1. Ga5AlP6 [P3m1]: LAK average volume per atom 21.0 Å3/atom
2. elpasolite Cs$_{2}$LiLaCl$_{6}$: r²SCAN ε(0) 10.0
3. ordered W$_{0.5}$Mo$_{0.5}$S$_{2}$ [P-6m2], +3.6% [0001] uniaxial strain: PBE+D3(BJ) strain averaged over the two transverse directions -0.093 %
4. InGaAlN$_{3}$ [Cm], +1% [100] uniaxial strain: SevenNet-0 (machine-learned potential) strain energy 0.821 meV atom⁻¹, uniaxial stress (tension positive) 2.072 GPa
5. RuB4 [Pnnm], at 6 GPa: GGA-PBEsol electronic density of states near the Fermi level (within about 0.2 eV) 0.248 states/eV per atom
6. MnFePd$_{6}$ [P4/mmm], (001) biaxial strain, ε = -0.75%: RPBE net spin moment 1.09 μB per atom
7. greenockite (CdS), -2.4% (0001) biaxial strain, out-of-plane dimension fixed: GGA-PBE strain energy 13.44 meV atom⁻¹, average in-plane normal stress (+ tensile, − compressive) -3.269 GPa
8. delta-WN [P-6m2]: GGA-PBE bulk modulus B$_{0}$ 379 GPa; vs lab value: bulk modulus 342 GPa (powder, hydrostatic volume compression)
9. W2TiGeSi5 [I4mm], +3% biaxial strain in the (001) plane, other dimensions held: GGA-PBEsol electronic density of states near the Fermi level (within about 0.2 eV) 0.258 states/eV per atom, strain energy 34.16 meV atom⁻¹, average in-plane normal stress (+ tensile, − compressive) 12.39 GPa
10. ordered Al$_{0.25}$In$_{0.75}$Sb$_{0.5}$As$_{0.5}$ [Pm]: PET-OMAD-S (machine-learned potential) (remark: without LO-TO splitting) maximum zone-center phonon frequency (no LO-TO splitting) 326 cm^-1
11. Mg$_{3}$H$_{4}$O$_{5}$ [P-3m1], +1% [1-100] uniaxial strain: PBEsol+D3 direction-averaged hole mass m$_{h}$ (harmonic mean) 1.323 m₀
12. ordered Sr$_{0.5}$Ca$_{0.5}$TiO$_{3}$ [P4/mmm]: GGA-PBEsol bulk modulus B$_{0}$ 188 GPa
13. tetragonal PbTiO3 [P4mm], +1.2% biaxial strain in the (100) plane: GGA-PBEsol (remark: without LO-TO splitting) maximum zone-center phonon frequency (no LO-TO splitting) 667 cm^-1; vs lab value: unstrained PbTiO3 (tetragonal, P4mm): highest zone-centre phonon 794 cm⁻¹ (single crystal, A1(LO3) mode, Raman)
14. In3PAs2 [P3m1]: GFN1-xTB (tight binding) C$_{44}$ 13.78 GPa, ν$_{H}$ 0.373, theoretical Vickers hardness (H$_{v}$, empirical model) 2.407 GPa, longitudinal wave velocity of the polycrystalline aggregate 3.860 km/s, transverse wave speed c$_{T}$ in a polycrystalline solid 1.737 km/s, elastic-constant Debye temperature T$_{D}$ 193.2 K
15. PdCu$_{3}$ [Pm-3m], lattice parameters set to PdAu$_{3}$ values: GGA-PBE theoretical band gap 0.00 eV; vs lab value: unstrained PdCu3 (Fm-3m): band gap 0 eV (a metal, no gap)
16. cubic Na2PtCl6 [Fm-3m]: GGA-PBEsol theoretical min. direct gap 1.551 eV
17. ordered Ta$_{1.5}$Nb$_{0.5}$O$_{5}$ [Pmm2], +4.5% [001] uniaxial strain: GGA-PBE CBM effective mass 0.62 m₀
18. Li$_{2}$BiAsF$_{12}$ [P-1], (001) biaxial strain, ε = +1.6%: GGA-PBE average volume per atom 14.6 Å3/atom
19. CoNiO$_{2}$ [P4/mmm]: r²SCAN (remark: not the ground state) theoretical band gap 0.00 eV
20. In$_{5}$GaSb$_{6}$ [C2/m], under 2 GPa: rSCAN (remark: doubtful) electronic density of states near the Fermi level (within about 0.4 eV) 0.496 states/eV per atom
21. ordered PtS$_{0.75}$Se$_{1.25}$ [P3m1], -2.4% (0001) biaxial strain, out-of-plane dimension fixed: PBE+D3(BJ) electronic density of states near the Fermi level (within about 0.4 eV) 0.217 states/eV per atom, strain energy 19.27 meV atom⁻¹, average in-plane normal stress (+ tensile, − compressive) -7.138 GPa
22. ordered Sn$_{0.375}$Ge$_{0.375}$Si$_{0.25}$ [Pmm2], +1% [010] uniaxial strain: PET-OMAD-S (machine-learned potential) average volume per atom 26.3 Å3/atom
23. IrPtSi2 [Pmc21]: r²SCAN electronic density of states near the Fermi level (within about 0.2 eV) 0.135 states/eV per atom
24. SnPtS4 [P2/m], +2% biaxial strain in the (001) plane, other dimensions held: PBE+D3(BJ) direction-averaged hole mass m$_{h}$ (harmonic mean) 0.558 m₀, strain energy 5.643 meV atom⁻¹, average in-plane normal stress (+ tensile, − compressive) 2.248 GPa
25. SnGeO2Te2 [Cmmm]: GGA-PBE density ρ 6.133 g cm⁻³, mean NN distance 2.385 angstrom, lattice parameter along the a axis 6.867 angstrom, length of lattice vector b 11.73 angstrom, cell length c 3.216 angstrom, Te-site bond length averaged over the 3 nearest neighbours 3.145 angstrom
26. ZrV$_{4}$N$_{5}$ [Immm]: GGA-PBEsol average volume per atom 9.2 Å3/atom
27. WSTe [R3m], ordering with R3m symmetry, 55% of pairs unlike: HSE06+D3(BJ) theoretical band gap 1.35 eV
28. ordered Hg$_{0.5}$Mg$_{0.5}$Se$_{0.5}$Te$_{0.5}$ [R3m]: GGA-PBEsol E$_{form}$ -0.49 eV per atom
29. Pb$_{2}$SnS$_{3}$ [Immm]: GGA-PBEsol average volume per atom 25.0 Å3/atom
30. RuNi$_{3}$GeSi$_{3}$ [R3]: GGA-PBEsol min. optical phonon freq. at Γ (imag. as negative) 121.0 cm^-1
31. InGa4Sb3As2 [R3m]: GGA-PBEsol density ρ 5.527 g cm⁻³, mean NN distance 2.568 angstrom, lattice parameter along the a axis 4.252 angstrom, cell length c 52.33 angstrom, Sb-site bond length averaged over the 4 nearest neighbours 2.653 angstrom
32. BeY$_{3}$PS$_{4}$ [P-43m], (001) biaxial strain, ε = -1.5%: r²SCAN theoretical min. direct gap 1.902 eV